Simulation summary

When monoclinic Li$_{2}$HgSnSeTe$_{3}$ (Cm) is calculated with HSE06, the calculated band gap is 1.27 eV.

We ran BEEF-vdW on Heusler TiFe$_{2}$Si and found that its atomic volume is 11.5 Å³/atom.

We ran r2SCAN on tetragonal Ca$_{2}$NiN$_{2}$ (I4/mmm) and found that its net magnetic moment μ is 0.00 μB per atom.

As measured, Zn0.5Cd0.5Se (alloy, F-43m) at ambient pressure has a band gap of 2.1 eV (experimental value quoted from Adachi's 2009 compilation). When monoclinic ordered Zn$_{0.5}$Cd$_{0.5}$Se (Cm) (at 1 GPa) is calculated with evGW@r2SCAN, the calculated minimum direct energy gap is 2.249 eV.

When tetragonal Sn$_{2}$PbC (I$\bar{4}$2d) is calculated with PBEsol, the elastic constant C$_{33}$ is 75.97 GPa, the elastic constant C$_{44}$ is 42.37 GPa, the max. Γ phonon freq. (computed cell) is 494.1 cm⁻¹, the Poisson's ratio (Hill) is 0.308, the isotropic aggregate V$_{P}$ is 3.609 km s⁻¹ and the polycrystalline transverse sound velocity is 1.899 km s⁻¹.

As measured, Cs2AgInCl6 (Fm-3m) has a volume of 28.68 Å³/atom (213 K, diffraction). We ran PBEsol on Cs2AgInCl6 double perovskite (Fm-3m) and found that its atomic volume is 28.0 Å³/atom.

When Be2Zn3Se5 (R3m) is calculated with r2SCAN, the calculated minimum direct energy gap is 2.512 eV.

When rhombohedral Au$_{3}$Ag$_{2}$Sn (R32) is calculated with HSE06, the bulk modulus B$_{0}$ is 111 GPa.

Experiment gives ZrO2 (phase not stated) a band gap of 5.8 eV (gate oxide). When rutile-type ZrO$_{2}$ (P4$_{2}$/mnm) (+1% biaxial strain in the (001) plane) is calculated with HSE12s, the calculated band gap is 5.45 eV.

We ran SevenNet-l3i5 (machine-learned potential) on Sr5LaMg2Ag4 (I4/mmm) and found that its Voigt–Reuss–Hill shear modulus is 13.26 GPa, its modulus of elasticity (Hill average) is 34.38 GPa, its elastic constant C$_{11}$ is 47.50 GPa, its elastic constant C$_{12}$ is 18.54 GPa, its elastic constant C$_{13}$ is 21.29 GPa and its elastic constant C$_{33}$ is 37.10 GPa.

We ran r2SCAN on cubic LiMgHgAs (F$\bar{4}$3m) and found that its heat of formation is -0.44 eV atom⁻¹.

We ran HSE06 on O3-LiCoO2 (+1.2% uniaxial strain along [1-100]) and found that its calculated minimum direct energy gap is 4.308 eV.

We ran PBEsol on tetragonal AgIn$_{5}$S$_{8}$ (P$\bar{4}$2m) and found that its lowest ω$_{opt}$(Γ) (< 0 if imaginary) is 40.91 cm⁻¹.

When tetragonal TaWGeSi$_{3}$ (P4mm) (+0.8% biaxial strain in the (100) plane) is calculated with r2SCAN, the lowest ω$_{opt}$(Γ) (< 0 if imaginary) is 136.6 cm⁻¹.

We ran r2SCAN+D3(BJ) on trigonal ordered PtSe$_{1.5}$Te$_{0.5}$ (P3m1) and found that its lowest ω$_{opt}$(Γ) (< 0 if imaginary) is 34.19 cm⁻¹.

We ran r2SCAN on trigonal Sr$_{3}$Ti$_{2}$SnO$_{9}$ (P$\bar{3}$m1) (-3.6% uniaxial strain along [11-20], other dimensions held) and found that its mean nearest-neighbor separation is 2.083 Å, its minimum distance from O to its nearest neighbors is 1.906 Å and its longest O–neighbour distance in the first coordination sphere is 2.026 Å.

When rhombohedral KRb2InCl6 (R-3) is calculated with PET-OMAD-S+D3(BJ) (machine-learned potential), the lowest ω$_{opt}$(Γ) (< 0 if imaginary) is 35.39 cm⁻¹.

When orthorhombic InGa$_{2}$Sb$_{3}$ (Pmm2) is calculated with PET-MAD-S 1.6 (machine-learned potential), the lowest ω$_{opt}$(Γ) (< 0 if imaginary) is 37.85 cm⁻¹, the lattice thermal conductivity (κ$_{xx}$ + κ$_{yy}$ + κ$_{zz}$)/3 at 300 K is 13.23 W m⁻¹ K⁻¹ and the average κ$_{L}$ at 300 K (isotopically pure) is 13.34 W m⁻¹ K⁻¹.

We ran HSE06 on triclinic Sc$_{4}$La$_{3}$BiO$_{12}$ (P1) (+1% biaxial strain in the (001) plane) and found that its calculated minimum direct energy gap is 4.719 eV.

Experimentally, MnO (Fm-3m) has a band gap of 3.6 eV (298 K). We ran r2SCANh on orthorhombic MnO (Cmc2$_{1}$) (remark: doubtful: it relaxed to a cell whose proportions differ from the given one's by over 8%) and found that its calculated band gap is 1.57 eV.

We ran PBEsol on orthorhombic Ba$_{2}$Br$_{5}$ (Ibam) (-2.25% biaxial strain in the (001) plane) and found that its atomic volume is 30.2 Å³/atom.

We ran MS-B86bl on monoclinic VW$_{2}$ (C2/m) and found that its average DOS within approximately ±0.2 eV of the Fermi level is 0.510 states/eV per atom.

When monoclinic HfTa$_{4}$ (C2/m) is calculated with LDA, the calculated band gap is 0.00 eV.

When tetragonal CuScGeS$_{4}$ (I$\bar{4}$) is calculated with LDA, the calculated band gap is 1.21 eV.